First-principles data

r²SCAN gives EuH$_2$B$_2$O$_3$ (P31m) a largest atomic moment of 6.78 μB, a magnetisation of 1.14 T and a lead of parallel spins over the best other order of 2 meV per magnetic atom.

r²SCAN+rVV10 predicts that PdTl$_3$Br$_5$ (Immm) has a volume of 32.3 Å³/atom. In the lab, PdTl3Br5 (Pbca) shows a volume of 31.60 Å³/atom (293 K, diffraction).

r²SCAN+rVV10 predicts that Rb$_2$MoO$_4$ (rubidium molybdate) (C2/m) has a density of 4.01 g/cm³, an energy above competing phases of -146 meV/atom and a cohesive energy of 5.02 eV/atom. Measurements on Rb2MoO4 (C2/m) find a density of 3.877 g/cm³ (I, monoclinic, X-ray powder diffraction).

a learned potential, quasi-harmonic to first order, on a structure that the potential relaxed and DFT didn't predicts that V$_8$O (P4$_2$/mnm) has a thermal expansion along c at 300 K by a learned potential of 4.6 10⁻⁶/K.

r²SCAN predicts that RuMoB$_4$ (Pmmn) has a formation energy of -0.36 eV/atom.

PBE predicts that CsRbCuP (Amm2) has a calculated least direct gap of 0.79 eV.

r²SCAN+rVV10 predicts that alpha-quartz-type GaAsO4 (P3121) has a density of 4.34 g/cm³ and a cohesive energy of 4.60 eV/atom. Experiment gives it a density of 4.2 g/cm³ (hexagonal).

r²SCANh predicts that TlBi2O4Br (Amm2) has a net magnetic moment of 0.00 μB/atom.

r²SCAN+rVV10 predicts that ZnMnS2 (Pna21) has a formation energy of -1.03 eV/atom.

r²SCAN predicts that CuLiSe (Pnma) has a density of 4.28 g/cm³, an energy above competing phases of 63 meV/atom and a cohesive energy of 3.40 eV/atom.

r²SCAN gives BeCo$_4$ (P$\bar{3}$m1) a density of 7.99 g/cm³, an energy above competing phases of 69 meV/atom, a cohesive energy of 4.55 eV/atom and a states at Fermi level of 0.34 per eV per atom.

PBE predicts that Li8Pd9Pb3 (R-3m) has a volume of 18.0 Å³/atom.